Calculated properties

GGA-PBEsol gives a (100)-oriented orthorhombic Si₂CN₄ surface [Aea2] (thickness t = 11.0 Å) a theoretical E_gap of 3.71 eV.
HSE predicts that a sheet of MoW2SeS5 has a theoretical E_gap of 2.27 eV.
PBEsol+D3(BJ) gives a thin film exposing the (110) face of zinc selenide (t ≈ 8 Å, outermost Se atoms replaced with Te) a theoretical E_gap of 1.64 eV.
HSE06@PBE predicts that a (11-20)-oriented rhombohedral InAlPAs surface [R3m] (thickness t = 8.1 Å) has a theoretical E_gap of 1.93 eV.
mBJ predicts that monoclinic Mg₂CdC₃N₆ [C2/m] has a theoretical E_gap of 4.34 eV.
GGA-PBE gives a (11-20)-oriented hexagonal Na₃Li₃Bi₂ surface [P-6m2] (thickness t = 5.2 Å) a theoretical E_gap of 0.41 eV.
WC predicts that rock salt lead sulfide has a theoretical E_gap of 0.33 eV. Measurements on it find a band gap of 0.41 eV (cubic, 298 K).
DFT-LDA gives a (001)-oriented cubic potassium iodide surface [Fm-3m] (thickness t = 7.0 Å) a theoretical E_gap of 3.93 eV. When bulk KI (NaCl structure, Fm-3m) is measured, the band gap is 6.07 eV.
HSE06@PBE gives a (11-20)-oriented trigonal Pb₂SnS₂Se surface [P3m1] (thickness t = 8.5 Å) a theoretical E_gap of 1.57 eV.
HSE predicts that the (11-20) surface of PbSb2O6 [P-31m] (8.1 Å film) has a theoretical E_gap of 3.49 eV. Experimentally, PbSb2O6 (P-31m) has an optical gap of 3.54 eV (taking the edge as indirect, at an unstated temperature, by diffuse reflectance, on a powder).
GGA-PBE gives a thin film exposing the (100) face of barium hydride chloride (~9 Å thick) a theoretical E_gap of 3.59 eV.
GGA-PBE gives the (11-20) surface of HgZnTe2 [R3m] (6.6 Å film) a theoretical E_gap of 1.23 eV.
SCAN gives hexagonal tin dioxide [P6₃/mmc] a theoretical E_gap of 2.23 eV. Experimentally, SnO2 (rutile, P42/mnm) has a band gap of 3.5 eV.
GLLB-SC gives a (100)-oriented monoclinic Ge₄Si surface [C2/m] (11.6-Å-thick slab passivated with hydrogen) a theoretical E_gap of 1.37 eV. In the lab, bulk Ge0.8Si0.2 (alloy, Fd-3m) shows a band gap of 0.86 eV (single crystal).
DFT-LDA gives a sheet of alpha-GeSe [Pnma] (1 layer) a theoretical E_gap of 1.08 eV. Experimentally, GeSe (Pnma) has a band gap of 1.26 eV (nanostructure, 4 layers, diffuse reflectance).
PBE+D3 gives monoclinic Mg₄As₂BrCl [P2/m] a theoretical E_gap of 0.59 eV.
HSE predicts that triclinic SnGe₂Si₇ [P1] has a theoretical E_gap of 0.80 eV.
HSE gives an ultrathin sheet of monoclinic titanium trisulfide [P2₁/m] (1-layer) a theoretical E_gap of 1.12 eV. Experimentally, bulk TiS3 (P21/m) has a band gap of 1.07 eV (optical absorption).
HSE06@PBE gives an ultrathin sheet of Al₂SeS a theoretical E_gap of 2.80 eV.
r²SCAN gives the (100) surface of GeSi3 [Pmn21] (3.9 Å film, hydrogen-capped) a theoretical E_gap of 3.23 eV.
GGA-PBE gives monoclinic YScTa₂O₈ [P2] a theoretical E_gap of 4.25 eV.
PBE0@PBE predicts that an ultrathin sheet of hexagonal MoSeTe [P6₃mc] (2 ML) has a theoretical E_gap of 1.84 eV.
HSE predicts that orthorhombic gold(I) sulfate [Fddd] has a theoretical E_gap of 2.29 eV.
HSE06@PBE gives a (0001)-oriented β-germanium nitride surface [P6₃/m] (thickness t = 6.2 Å) a theoretical E_gap of 2.31 eV.